DFT results

Hf2ZrWC4 in C2/m was studied in PET-OMat-S (machine-learned potential), where its enthalpy of formation equals -0.74 eV atom⁻¹. Within rSCAN, Ag2NiSn in F-43m (remark: doubtful: it includes the strain energy of another functional's geometry) is found to have an enthalpy of formation of 0.11 eV atom⁻¹. FeLaO4Sr in Cmcm was studied in GGA-PBE, where its enthalpy of formation equals -2.48 eV atom⁻¹. HfMoN2 in P-6 was studied in GGA-PBEsol, where its enthalpy of formation equals -1.18 eV atom⁻¹. AuIn2Sb2 in C2/c was studied in r2SCAN meta-GGA (remark: doubtful: it includes the strain energy of another functional's geometry), where its enthalpy of formation equals -0.07 eV atom⁻¹. GaPd2 in P-62m was studied in GGA-PBE (remark: doubtful: it includes the strain energy of another functional's geometry), where its enthalpy of formation equals -0.57 eV atom⁻¹. When GaPd2 (Pnma) is measured, the formation enthalpy is -0.6675 eV/atom (powder, direct synthesis calorimetry). KMnO6Si2 in C2/c was studied in PBE+U, where its enthalpy of formation equals -2.75 eV atom⁻¹. Within DFT-LDA, Ga3As2Bi in I-4m2 is found to have an enthalpy of formation of -0.16 eV atom⁻¹. Within GGA-PBEsol, Hg3Mg2O5 in Imm2 is found to have an enthalpy of formation of -1.21 eV atom⁻¹. Within r2SCAN+SOC, a 2D sheet of Bi2SnTe4 (remark: doubtful: it includes the strain energy of another functional's geometry) is found to have an enthalpy of formation of -0.19 eV atom⁻¹. LiIn in R-3m was studied in GGA-PBEsol, where its enthalpy of formation equals -0.20 eV atom⁻¹. Within PET-MAD-S 1.6 (machine-learned potential), Al3N4Sc in Cm is found to have an enthalpy of formation of -1.64 eV atom⁻¹. Cr3P in I-42m was studied in PET-OMat-S (machine-learned potential), where its enthalpy of formation equals -0.33 eV atom⁻¹. Measurements on Cr3P (I-4) find a formation enthalpy of -184 kJ/mol, or -0.477 eV per atom (give or take 0.017, at 298 K, from vapour pressures by Knudsen effusion). Ga3AlP3Sb in Pmm2 was studied in PET-MAD-S 1.6 (machine-learned potential), where its enthalpy of formation equals -0.45 eV atom⁻¹. Within GGA-PBE, O5WZr in I4mm (remark: doubtful: it includes the strain energy of another functional's geometry) is found to have an enthalpy of formation of -2.57 eV atom⁻¹. Within GGA-PBEsol, Co3NiC2 in Pm is found to have an enthalpy of formation of 0.02 eV atom⁻¹.